First-principles data

Na4BrCl3 in Pm-3m (+4.5% biaxial strain in the (001) plane) was studied in revPBE+D3(BJ), where its strain energy E_s equals 17.21 meV/atom and its average in-plane stress (σ_xx + σ_yy)/2 (tensile > 0) equals 2.358 GPa. Within SCAN, GaInAsN in P3m1 is found to have a calculated bandgap energy of 0.00 eV. Mn₂PtNi₅ in P4/mmm was studied in PBEsol, where its net spin moment equals 1.17 Bohr magnetons per atom. Within rev-vdW-DF2, CuSe in P6₃mc is found to have a formation energy per atom of -0.10 eV per atom. In experiments on CuSe (P63/mmc), the formation enthalpy is -39.6 kJ/mol (at 298 K, by calorimetry). Within MACE-MPA-0 (machine-learned potential), Sc₂RuBiO₆ in R3 is found to have a lowest optical-branch frequency at the BZ center (negative for an imaginary mode) of 101.5 cm^-1. Within LDA, Ge₂VSbTe₅ in P3m1 is found to have a net spin moment of 0.23 Bohr magnetons per atom. An atomically thin sheet of IrMoSe₄ was studied in PBEsol, where its largest single-site spin moment (m_max) equals 0.835 Bohr magnetons. Within PBEsol, InAlN₂ in Pmn2₁ is found to have a calculated bandgap energy of 1.05 eV. In experiments on Al0.5In0.5N (alloy, wurtzite, P63mc), the optical gap is 2.56 eV (film, sputtered on sapphire, degenerate n-type 10^20-10^21 cm-3, Burstein-Moss shifted). LaScO₃ in P3m1 was studied in SevenNet-l3i5 (machine-learned potential), where its formation energy per atom equals -3.34 eV per atom. GaAlNAs in Pmc2₁ was studied in PET-OMat-S (machine-learned potential), where its relative energy E_rel (reference: Pm ordering) equals -17.29 meV/atom. Within PBE0@PBE, SnGe₇S₈ in Cm (in the SnGe₇Se₈ lattice) is found to have a calculated lowest direct bandgap of 2.754 eV. Within PET-OMat-S+D3(BJ) (machine-learned potential), HfMoO₅ in Pm (under biaxial strain of -0.75% in the (001) plane) is found to have an average volume per atom of 13.4 Å3/atom. Within PBEsol, La₂ReO₅ in P4/n is found to have a C33 of 161.0 GPa, a C44 of 58.40 GPa, a ν (Hill average) of 0.311, a polycrystalline P-wave velocity of 5.148 km s⁻¹, a polycrystalline shear wave velocity of 2.698 km s⁻¹ and a Debye temperature derived from elastic moduli of 369.9 K. ZrNb₅CN₅ in P3m1 (at 8 gigapascals) was studied in r2SCAN, where its density of electronic states g(E) within roughly 0.4 eV on either side of the Fermi level equals 0.379 states/eV per atom. Within PBE, TmNi₁₀Ge₂ in P4/nmm is found to have a formation energy per atom of -0.31 eV per atom. Zr2Ti2CoPt in C2/m was studied in EAM (force field) (remark: without LO-TO splitting), where its top zone-centre optical mode equals 384 cm^-1. Within PBE, RbC₈ in P6/mmm (under biaxial strain of -3% in the (0001) plane) is found to have a strain energy E_s of 51.03 meV/atom and an average in-plane stress (σ_xx + σ_yy)/2 (tensile > 0) of -19.56 GPa. Within PBE, WMoO₆ in Cmm2 (under uniaxial strain of +1% in the [100] direction) (remark: doubtful) is found to have a directional harmonic mean hole mass ⟨1/m_h*⟩⁻¹ of 1.842 m0. Within PBE+U, Ba₃LuV₄O₁₂ in R-3m is found to have a formation energy per atom of -2.91 eV per atom. Within optB88-vdW, an atomically thin sheet of HfZrS₄ (uniaxial strain ε_yy = +1%, y in-plane and ⊥ shortest lattice vector) is found to have an ionisation energy of 6.72 eV. tetragonal WO₃ in P4/ncc (under uniaxial strain of -3% in the [110] direction) was studied in CHGNet 0.3.0 (machine-learned potential), where its average volume per atom equals 13.9 Å3/atom. When unstrained WO3 (P4/ncc) is measured, the volume is 13.74 Å³/atom (diffraction). Within PBEsol, InCrF₄ in P-43m is found to have an average volume per atom of 20.3 Å3/atom. BaPbSn₂O₆ in P4/mmm (-3% [110] uniaxial strain, lateral dimensions fixed) was studied in SevenNet-l3i5 (machine-learned potential), where its strain energy E_s equals 10.79 meV/atom and its uniaxial tensile stress (negative in compression) equals -8.246 GPa. Sc₃AlGaN₅ in Imm2 (under biaxial strain of +1.5% in the (010) plane) was studied in PBE, where its average volume per atom equals 10.8 Å3/atom. Within PBE+D3(BJ), TiSnS₃Se in P3m1 (under biaxial strain of +0.8% in the (0001) plane) is found to have a strain energy E_s of 1.258 meV/atom and an average in-plane stress (σ_xx + σ_yy)/2 (tensile > 0) of 1.100 GPa. Cd3MgTe2Se2 in Pm was studied in r2SCAN (remark: doubtful: it includes the strain energy of another functional's geometry), where its formation energy per atom equals -0.78 eV per atom. Within PBEsol, K₂BiSbTe₄ in C2/m is found to have a calculated lowest direct bandgap of 1.249 eV. Within PBEsol, Sb2FeGaO6 in R3 (-1% biaxial strain in the (0001) plane) is found to have an a of 5.499 Å, a unit-cell edge length c of 14.02 Å, a density of 6.310 g/cm³, a mean nearest-neighbor separation of 1.946 Å, a shortest center-to-vertex distance in the O coordination polyhedron of 1.909 Å and a maximum first-shell O–neighbour separation r_max of 2.179 Å. Within LDA, an atomically thin sheet of NbMoO₄ (in-plane ε_xx = ε_yy = +3.6%) (remark: doubtful) is found to have a density of electronic states g(E) within roughly 0.2 eV on either side of the Fermi level of 0.297 states/eV per atom. Within PET-OMat-S+D3(BJ) (machine-learned potential), CdHgZnS₃ in P3m1 is found to have an average volume per atom of 23.4 Å3/atom. Within PBEsol, NiFe₂Co in I4/mmm is found to have a resistivity–mean free path product in the basal plane of 5.627 10⁻¹⁶ Ω m² and a ρλ product along [001] of 9.475 10⁻¹⁶ Ω m². rock-salt InN was studied in r2SCAN, where its ν (Hill average) equals 0.260, its polycrystalline P-wave velocity equals 6.228 km s⁻¹, its polycrystalline shear wave velocity equals 3.549 km s⁻¹ and its Debye temperature derived from elastic moduli equals 503.6 K. In experiments on InN (wurtzite, P63mc), the Debye temperature is 660 K (calorimetric, calorimetry).